Q: What does DFT-LDA give for cubic barium bismuth tantalum oxide Ba₂BiTaO₆ [Fm3̄m, no. 225]?
A: The atomic volume is 15.3 Å³ per atom.

Task: estimate the GGA-PBEsol result for Al4P2AsSb [Pmm2].
Answer: electron effective mass 0.27 m_0

Q: What does GGA-PBE give for cubic iron cadmium oxide Fe₅CdO₈ [F4̄3m, no. 216] (at 6 GPa)?
A: The magnetic moment is 1.00 Bohr magnetons per atom.

Q: What does MACE-MPA-0 (machine-learned potential) give for rhombohedral scandium gallium oxide ScGaO₃ [R32, no. 155]?
A: The G_VRH is 76.41 GPa, the modulus of elasticity (Hill average) is 200.4 GPa, the elastic constant C11 is 304.9 GPa, the elastic constant C12 is 140.8 GPa, the elastic constant C13 is 112.0 GPa and the elastic constant C33 is 264.6 GPa.

Q: What does rigid-ion Morse (force field) give for anatase-type SnO2 [I41/amd] (-1.2% biaxial strain in the (001) plane)?
A: The atomic volume is 13.1 Å³ per atom.
Measurements on unstrained SnO2 (P42/mnm) find a volume of 11.91 Å³/atom (diffraction).

Q: What does HSE give for rhombohedral bismuth iron aluminum selenide Bi₂FeAlSe₆ [R3, no. 146]?
A: The magnetic moment is 0.50 Bohr magnetons per atom.

Task: estimate the WC result for rock-salt ScN.
Answer: DOS within ~0.2 eV of E_F 0.025 states/eV per atom

Task: estimate the PET-OMAD-S (machine-learned potential) result for triclinic SnHfMg₄Si₂N₈ [P1, no. 1].
Answer: atomic volume 12.1 Å³ per atom

Task: estimate the LAK result for Mn3SnN [P-4m2].
Answer: magnetic moment 0.00 Bohr magnetons per atom
Experimentally, Mn3SnN (perovskite, Pm-3m) has a saturation moment per atom of 0.396 μB (ferromagnetic, per Mn atom).

Q: What does MACE-MPA-0 (machine-learned potential) give for tetragonal strontium lead tin oxide SrPbSn₂O₆ [P4/mmm, no. 123]?
A: The bulk modulus B is 141 GPa.

Q: What does GGA-PBEsol give for TiO2-II [Pbcn]?
A: The calculated lowest direct band-gap energy E_dir is 2.677 eV.
In the lab, TiO2 (anatase, I41/amd) shows a smallest direct gap of 3.5 eV.

Task: estimate the PET-OMAD-S (machine-learned potential) result for Al3As2Sb [P3m1].
Answer: bulk modulus B 61 GPa

Task: estimate the MACE-MPA-0 (machine-learned potential) result for cubic manganese nickel silicide Mn₃Ni₂Si [Fd3̄m, no. 227] (+0.5% biaxial strain in the (001) plane).
Answer: atomic volume 12.6 Å³ per atom

Task: estimate the GGA-PBEsol result for orthorhombic titanium vanadium oxide TiVO₄ [Cmmm, no. 65] (+1% uniaxial strain along [001]).
Answer: DOS within ~0.2 eV of E_F 0.498 states/eV per atom, spin polarization P close to the Fermi level 98.72 %, maximum local spin moment 0.740 μ_B, energy relative to the unstrained structure 1.233 meV atom⁻¹ and applied uniaxial stress (σ > 0 for tension) 3.783 GPa

Q: What does GGA-PBE give for HfZrO4 [Pban]?
A: The electron effective mass is 0.87 m_0.

Task: estimate the WC result for tetragonal intermetallic W₂CoNi [P4/mmm, no. 123] (remark: not the ground state).
Answer: DOS within ~0.2 eV of E_F 1.209 states/eV per atom, spin polarization P close to the Fermi level 0.27 % and maximum local spin moment 0.344 μ_B